## CaSiP$_2$ (I-42d)
DFT-HSE06 results
calculated band gap: 2.0 eV

## Zr5TcZn4 intermetallic (P4/mmm, #123)
DFT-r2SCAN results
calculated band gap: 0.0 eV

## Tb$_5$GeSi$_2$ (Cmcm)
DFT-r2SCAN results
remark: 4f levels left out
calculated band gap: 0.0 eV

## Ca$_2$BiMnO$_6$ (calcium bismuth manganese oxide) (P-1)
DFT-HSE06 results
calculated band gap: 1.9 eV

## SrCaSi (strontium calcium silicide) (Pnma)
LAK results
calculated band gap: 0.8 eV

## CuGa$_3$As$_2$Se$_2$ (P-4m2)
r²SCAN+rVV10 results
calculated band gap: 0.3 eV

## Mg$_3$P$_2$ (magnesium phosphide) (P-3m1)
DFT-r2SCAN results
calculated band gap: 1.6 eV
experimental value: Mg3P2 (Ia-3): band gap 1.6 eV (approximate value)

## hexagonal cadmium telluride
GW (G0W0 from r²SCAN) results
calculated band gap: 1.9 eV
experimental value: CdTe (P63mc): band gap 1.47 eV (film, UV-Vis absorption)